Computed values

With Boltzmann equation in the hybrid HSE06, we obtain for TiOSe (space group P213) (temperature: 300) a HSE06-BTE ⟨κ_l⟩ at 300 K of 8.40 W m-1 K-1, a lattice contribution to the thermal conductivity at 300 K, minimized over direction (Boltzmann equation, HSE06 hybrid functional) of 8.40 W m-1 K-1, a max/min LTC anisotropy at 300 K (DFT-HSE06 + BTE) of 1.00, a mean frequency-normalised phonon linewidth at 300 K from HSE06 Boltzmann transport of 1.54 % and an off-diagonal share of the lattice thermal conductivity at 300 K in an HSE06 BTE calculation of 2.60 %. Calculations on the (2 1 0) Nb5Te4 surface (space group I4/m) with r2SCAN yield a workfunction of 4.1 eV. With r2SCAN, we obtain for the (2 1 1) Hf2Ge surface (space group I4/mcm) a surface energy of 2.1 J m-2. Calculations on CdMgTeS (space group R3m) with r2SCAN's bands fitted to HSE06's (with spin-orbit coupling) yield an input bandgap (HSE06+SOC) of 1.30 eV. With r2SCAN, we obtain for the (111) surface of ZrSnO4 (space group P2/c) a surface energy of 1.4 J m-2. With r2SCAN+rVV10, we obtain for SnSi2Te6 (space group C2/c) a bulk modulus K of 20 GPa. With r2SCAN, we obtain for MoBiO4 (space group P21/c) (temperature: 300) (remark: without scattering by spins) a largest principal value of the r2SCAN BTE lattice thermal conductivity tensor at 300 K of 3.21 W m-1 K-1, an average LTC at 300 K excluding isotope scattering, from r2SCAN Boltzmann transport calculations of 2.72 W m-1 K-1, a lattice contribution to the thermal conductivity along a at 300 K (Boltzmann transport, r2SCAN functional) of 3.07 W m-1 K-1, a κ_ph(300 K) parallel to b from the Peierls–Boltzmann equation at the r²SCAN level of 2.85 W m-1 K-1 and a r2SCAN BTE lattice thermal conductivity along c at 300 K of 2.15 W m-1 K-1. With G₀W₀@r2SCAN, before the exciton, we obtain for Zn2MgSe3 (space group Cc) a one-shot GW bandgap before subtracting the exciton binding energy of 3.27 eV. Calculations on Cr2O5P (space group Pnma) with r2SCAN+U yield a ρ_calc of 4.08 g/cm3 and an energy relative to the most stable decomposition products of 38 meV per atom. With r2SCAN, we obtain for the (10-10) ScSe surface (space group P63/mmc) a surface energy of 0.8 J m-2. Calculations on CaRh2O4 (space group Pnma) with r2SCAN0 yield a mean atomic volume of 11 Å³/atom. As measured, it has a volume of 10.48 Å³/atom (diffraction). Calculations on InBi3Te4 (space group Pm) with r2SCAN+rVV10 yield an enthalpy of formation of -0.3 eV atom⁻¹. With a thermal average over PBEsol's bands (fitted to HSE06's, with spin-orbit coupling), we obtain for Cd3ZnS4 (space group P-43m) (carriers: holes) a hole transport effective mass m*_σ from HSE06 bands of 1.077 m₀. Calculations on AlSiO3 (space group P-31m) with r2SCAN yield an enthalpy of formation of -2.9 eV atom⁻¹. With r2SCAN+rVV10, we obtain for CdSeO3 (space group Pnma) a mean atomic volume of 13 Å³/atom. Experiment gives it a volume of 13.43 Å³/atom (298 K, diffraction). With an independent-particle absorption spectrum (r2SCAN, shifted to HSE06's gap), we obtain for Cd3Ga2Ge3O12 (space group Ia-3d) a Δn(ω→0) in the IPA of 0.000, a polarization anisotropy of the absorption onset of 0.00 eV, a static refractive index in the independent-particle approximation of 1.90, an ion-clamped dielectric constant within the independent-particle approximation (IPA) of 3.63, an absorption coefficient at 589 nm of 0.00 per μm and a birefringence Δn at 589 nm for a photon energy below the direct gap of 0.000. Measurements on it find a refractive index of 1.96 (at 589 nm). Calculations on C14 Laves phase Cu3Mg2Si with phonons alone in PBEsol, at 300 K yield an electron mean free path at 300 K of 22.0 nm. Calculations on Al3ZnSc4 (space group Im-3m) (spin-orbit: if heavy) with isotropic Eliashberg theory in r2SCAN yield a superconducting transition temperature from isotropic Eliashberg theory of 0.0 K. With ensemble Monte Carlo (on r2SCAN's valleys corrected by HSE06), we obtain for ordered Sr0.5Ca0.5P (space group P-62m) (bands: hse06, direction: fastest, kelvin: 250, field: 100, length: 50) a Monte Carlo electron mobility along the field at 250 K of 350 cm2/V·s. Calculations on Sc6Se5 (space group C2/m) with r2SCAN yield a ρ(300 K) for 8 nm × 8 nm wire (r2SCAN, SOC-corrected where applicable) of 142.2 μΩ-cm, an electron Drude lifetime τ_D at T = 300 K from r2SCAN, with spin–orbit correction if any of 8.2 fs, a phonon contribution to the resistivity at 77 K from Ziman's formula with the r2SCAN functional and any spin-orbit coupling (SOC) correction of 19.61 μΩ-cm, a plasma frequency (r2SCAN, with any SOC correction) of 2.28 eV, a phonon-limited TCR at 300 K (r2SCAN, including any SOC correction) of 0.358 % per K and a ρ_max/ρ_min over directions (r2SCAN, SOC-corrected where applicable) of 1.15. With HSE06, we obtain for ordered CdTe0.2S0.8 (space group I-4m2) a net magnetization of 0.0 Bohr magnetons per atom. Calculations on hexagonal ZnTe (space group P63mc) with r2SCAN+rVV10 yield a hydrostatic charge constant (d_h) of 0.7 pC/N, a minimum principal converse piezoelectric coefficient d with the field along the polar axis of -0.2 pC/N, a maximum shear piezoelectric coefficient of 0.87 pC/N and a maximum thickness-shear mode (TSM) coupling k² of 0.0 %. With r2SCAN+rVV10, we obtain for Al2Zn3Te6 (space group C2) a net magnetization of 0.0 Bohr magnetons per atom. Calculations on the (10-12) δ-SnAu surface with r2SCAN yield a surface energy of 0.7 J m-2. With r2SCAN, we obtain for ZnAg2GeTe4 (space group I-4) a ρ_calc of 5.88 g/cm3, an energy relative to the most stable decomposition products of -11 meV per atom and a cohesive energy of 2.74 eV atom⁻¹. With r2SCAN, we obtain for NbMnCo4 (space group F-43m) a net magnetization of 1.5 Bohr magnetons per atom. Calculations on Ga2BaSe4 (space group Cccm) with r2SCAN, harmonic yield a minimum optical phonon frequency at q = 0 (r2SCAN, imaginary given as negative) of 35 cm-1, a r2SCAN frequency of the highest-lying Γ phonon before the LO-TO correction of 289 cm-1, a softest cell-doubling zone-boundary phonon in r2SCAN (imaginary frequencies given as negative) of 23 cm-1, a r2SCAN most negative phonon frequency (0 if no imaginary modes) of 0 cm-1, a phonon cutoff frequency from r2SCAN of 289 cm-1 and an average phonon frequency ⟨ω⟩ calculated with r2SCAN of 141 cm-1. With r2SCAN, we obtain for NbTi3C4 (space group Pm-3m) an enthalpy of formation of -0.9 eV atom⁻¹. Calculations on NbSr2O4 (space group I4/mmm) with PBEsol yield an enthalpy of formation of -2.9 eV atom⁻¹. Calculations on Al2Mn3B2 (space group Cmmm) with r2SCAN yield a net magnetization of 0.0 Bohr magnetons per atom. Calculations on Zn3In2Te6 (space group C2) (temperature: 900, bands: hse06, carriers: electrons, doping: 19) with r2SCAN's bands fitted to HSE06's (with spin-orbit coupling) yield an input bandgap (HSE06+SOC) of 1.50 eV. With r2SCAN+rVV10, we obtain for the (110) surface of Na3PO4 (space group Pmn21) an ionization potential of 4.7 eV.